Simulation summary

ZnZrF6 [R-3], at 300 K / r²SCAN / a-axis lattice thermal conductivity 2.5 W m⁻¹ K⁻¹ / κ$_L$ along b 2.5 W m⁻¹ K⁻¹ / c-axis lattice thermal conductivity 3.4 W m⁻¹ K⁻¹
defect chalcopyrite ZnGa$_2$Te$_4$, at 600 K / r2SCAN+rVV10 / a-axis lattice thermal conductivity 2.5 W m⁻¹ K⁻¹ / κ$_L$ along b 2.5 W m⁻¹ K⁻¹ / c-axis lattice thermal conductivity 2.8 W m⁻¹ K⁻¹
SrAlSiH [P3m1], at 600 K / r²SCAN / a-axis lattice thermal conductivity 5.2 W m⁻¹ K⁻¹ / κ$_L$ along b 5.2 W m⁻¹ K⁻¹ / c-axis lattice thermal conductivity 3.1 W m⁻¹ K⁻¹
Fe$_{14}$O$_{15}$ [P$\bar{1}$], at 300 K / r2SCAN+U / lattice thermal conductivity 5.7 W m⁻¹ K⁻¹ / lattice thermal conductivity κ$_l$ in the absence of isotopic disorder 5.7 W m⁻¹ K⁻¹ / κ$_{ph}$ with boundary scattering for 100 nm grains 4.0 W m⁻¹ K⁻¹ / lattice thermal diffusivity (D$_{lat}$) 1.7 mm²/s / volumetric specific heat at constant volume 3.32 MJ/(m³ K) / heat-capacity-weighted mean anharmonic linewidth relative to frequency (%) 3.2
Al$_{11}$O$_{15}$N [P1], at 300 K / r²SCAN / a-axis lattice thermal conductivity 29 W m⁻¹ K⁻¹ / κ$_L$ along b 29 W m⁻¹ K⁻¹ / c-axis lattice thermal conductivity 27 W m⁻¹ K⁻¹
CdIn$_4$As$_4$S [R3m], at 600 K / r2SCAN+rVV10 / lattice thermal conductivity 5.6 W m⁻¹ K⁻¹ / lattice thermal conductivity κ$_l$ in the absence of isotopic disorder 5.6 W m⁻¹ K⁻¹ / κ$_{ph}$ with boundary scattering for 100 nm grains 3.0 W m⁻¹ K⁻¹ / lattice thermal diffusivity (D$_{lat}$) 3.8 mm²/s / volumetric specific heat at constant volume 1.48 MJ/(m³ K) / heat-capacity-weighted mean anharmonic linewidth relative to frequency (%) 2.7
Ca$_2$SeS [R$\bar{3}$m], at 300 K / r²SCAN / a-axis lattice thermal conductivity 10 W m⁻¹ K⁻¹ / κ$_L$ along b 10 W m⁻¹ K⁻¹ / c-axis lattice thermal conductivity 9.7 W m⁻¹ K⁻¹
Ca$_5$Al$_2$Sb$_6$ [Pbam], at 300 K / r2SCAN+rVV10 / lattice thermal conductivity 1.9 W m⁻¹ K⁻¹ / lattice thermal conductivity κ$_l$ in the absence of isotopic disorder 2.0 W m⁻¹ K⁻¹ / κ$_{ph}$ with boundary scattering for 100 nm grains 1.4 W m⁻¹ K⁻¹ / lattice thermal diffusivity (D$_{lat}$) 1.4 mm²/s / volumetric specific heat at constant volume 1.36 MJ/(m³ K) / heat-capacity-weighted mean anharmonic linewidth relative to frequency (%) 1.6; vs experiment: thermal conductivity = 1.5 W/(m K) (polycrystal, 305 K, less the electrons' part)
Na4BeAlSi4O12Cl [I-4], at 600 K / r²SCAN / lattice thermal conductivity 2.0 W m⁻¹ K⁻¹ / lattice thermal conductivity κ$_l$ in the absence of isotopic disorder 2.0 W m⁻¹ K⁻¹ / κ$_{ph}$ with boundary scattering for 100 nm grains 1.8 W m⁻¹ K⁻¹ / lattice thermal diffusivity (D$_{lat}$) 0.79 mm²/s / volumetric specific heat at constant volume 2.53 MJ/(m³ K) / heat-capacity-weighted mean anharmonic linewidth relative to frequency (%) 5.6
Ag$_3$GeP$_7$ [P2$_1$/m], at 300 K / r²SCAN / lattice thermal conductivity 2.2 W m⁻¹ K⁻¹ / lattice thermal conductivity κ$_l$ in the absence of isotopic disorder 2.2 W m⁻¹ K⁻¹ / κ$_{ph}$ with boundary scattering for 100 nm grains 1.4 W m⁻¹ K⁻¹ / lattice thermal diffusivity (D$_{lat}$) 1.2 mm²/s / volumetric specific heat at constant volume 1.89 MJ/(m³ K) / heat-capacity-weighted mean anharmonic linewidth relative to frequency (%) 2.1
MnGa$_2$Se$_2$S$_2$ [P1], at 300 K / r²SCAN / lattice thermal conductivity 8.4 W m⁻¹ K⁻¹ / lattice thermal conductivity κ$_l$ in the absence of isotopic disorder 8.6 W m⁻¹ K⁻¹ / κ$_{ph}$ with boundary scattering for 100 nm grains 4.0 W m⁻¹ K⁻¹ / lattice thermal diffusivity (D$_{lat}$) 5.2 mm²/s / volumetric specific heat at constant volume 1.62 MJ/(m³ K) / heat-capacity-weighted mean anharmonic linewidth relative to frequency (%) 1.1
SiSeS [Ima2], at 600 K / r2SCAN+rVV10 / a-axis lattice thermal conductivity 5.5 W m⁻¹ K⁻¹
CaMnSn [P4/nmm], at 600 K / r²SCAN / a-axis lattice thermal conductivity 2.4 W m⁻¹ K⁻¹ / κ$_L$ along b 2.4 W m⁻¹ K⁻¹ / c-axis lattice thermal conductivity 1.6 W m⁻¹ K⁻¹
Y3NS3 [Pnma], at 300 K / r²SCAN / lattice thermal conductivity 3.3 W m⁻¹ K⁻¹ / lattice thermal conductivity κ$_l$ in the absence of isotopic disorder 3.3 W m⁻¹ K⁻¹ / κ$_{ph}$ with boundary scattering for 100 nm grains 2.4 W m⁻¹ K⁻¹ / lattice thermal diffusivity (D$_{lat}$) 1.9 mm²/s / volumetric specific heat at constant volume 1.74 MJ/(m³ K) / heat-capacity-weighted mean anharmonic linewidth relative to frequency (%) 1.5
ZnVO3F [P21/m], at 300 K / r²SCAN / lattice thermal conductivity 2.4 W m⁻¹ K⁻¹ / lattice thermal conductivity κ$_l$ in the absence of isotopic disorder 2.4 W m⁻¹ K⁻¹ / κ$_{ph}$ with boundary scattering for 100 nm grains 2.2 W m⁻¹ K⁻¹ / lattice thermal diffusivity (D$_{lat}$) 0.81 mm²/s / volumetric specific heat at constant volume 2.92 MJ/(m³ K) / heat-capacity-weighted mean anharmonic linewidth relative to frequency (%) 7.9
beta-Y$_2$Si$_2$O$_7$ [C2/m], at 600 K / r²SCAN / lattice thermal conductivity 4.0 W m⁻¹ K⁻¹ / lattice thermal conductivity κ$_l$ in the absence of isotopic disorder 4.0 W m⁻¹ K⁻¹ / κ$_{ph}$ with boundary scattering for 100 nm grains 3.2 W m⁻¹ K⁻¹ / lattice thermal diffusivity (D$_{lat}$) 1.4 mm²/s / volumetric specific heat at constant volume 2.81 MJ/(m³ K) / heat-capacity-weighted mean anharmonic linewidth relative to frequency (%) 4.0
ZnGa$_2$S$_4$ [P$\bar{4}$2m], at 600 K / r²SCAN / lattice thermal conductivity 7.1 W m⁻¹ K⁻¹ / lattice thermal conductivity κ$_l$ in the absence of isotopic disorder 7.2 W m⁻¹ K⁻¹ / κ$_{ph}$ with boundary scattering for 100 nm grains 4.2 W m⁻¹ K⁻¹ / lattice thermal diffusivity (D$_{lat}$) 3.7 mm²/s / volumetric specific heat at constant volume 1.94 MJ/(m³ K) / heat-capacity-weighted mean anharmonic linewidth relative to frequency (%) 1.7
Ba$_3$PtSe$_2$ [Immm], at 300 K / r2SCAN+rVV10 / a-axis lattice thermal conductivity 3.5 W m⁻¹ K⁻¹ / κ$_L$ along b 4.3 W m⁻¹ K⁻¹ / c-axis lattice thermal conductivity 3.3 W m⁻¹ K⁻¹
IrSe$_2$F [C2/m], at 300 K / r²SCAN / lattice thermal conductivity 15 W m⁻¹ K⁻¹ / lattice thermal conductivity κ$_l$ in the absence of isotopic disorder 16 W m⁻¹ K⁻¹ / κ$_{ph}$ with boundary scattering for 100 nm grains 8.1 W m⁻¹ K⁻¹ / lattice thermal diffusivity (D$_{lat}$) 7.5 mm²/s / volumetric specific heat at constant volume 2.01 MJ/(m³ K) / heat-capacity-weighted mean anharmonic linewidth relative to frequency (%) 0.73
AgMgCrF6 [P-31c], at 600 K / r2SCAN+U / a-axis lattice thermal conductivity 1.6 W m⁻¹ K⁻¹ / κ$_L$ along b 1.6 W m⁻¹ K⁻¹ / c-axis lattice thermal conductivity 0.70 W m⁻¹ K⁻¹
Nd3WO6(BO3) [P63], at 600 K / r²SCAN / a-axis lattice thermal conductivity 1.6 W m⁻¹ K⁻¹ / κ$_L$ along b 1.6 W m⁻¹ K⁻¹ / c-axis lattice thermal conductivity 1.7 W m⁻¹ K⁻¹
La$_4$Si$_2$O$_7$S$_3$ [I4$_1$/amd], at 600 K / r²SCAN / a-axis lattice thermal conductivity 1.2 W m⁻¹ K⁻¹ / κ$_L$ along b 1.2 W m⁻¹ K⁻¹ / c-axis lattice thermal conductivity 0.86 W m⁻¹ K⁻¹
SrSnS$_3$ [Pnma], at 600 K / r²SCAN / lattice thermal conductivity 1.2 W m⁻¹ K⁻¹ / lattice thermal conductivity κ$_l$ in the absence of isotopic disorder 1.2 W m⁻¹ K⁻¹ / κ$_{ph}$ with boundary scattering for 100 nm grains 1.1 W m⁻¹ K⁻¹ / lattice thermal diffusivity (D$_{lat}$) 0.70 mm²/s / volumetric specific heat at constant volume 1.77 MJ/(m³ K) / heat-capacity-weighted mean anharmonic linewidth relative to frequency (%) 5.3
Cu$_2$MgSiS$_4$ [Pmn2$_1$], at 600 K / r²SCAN / lattice thermal conductivity 2.3 W m⁻¹ K⁻¹ / lattice thermal conductivity κ$_l$ in the absence of isotopic disorder 2.3 W m⁻¹ K⁻¹ / κ$_{ph}$ with boundary scattering for 100 nm grains 1.4 W m⁻¹ K⁻¹ / lattice thermal diffusivity (D$_{lat}$) 1.1 mm²/s / volumetric specific heat at constant volume 2.14 MJ/(m³ K) / heat-capacity-weighted mean anharmonic linewidth relative to frequency (%) 6.1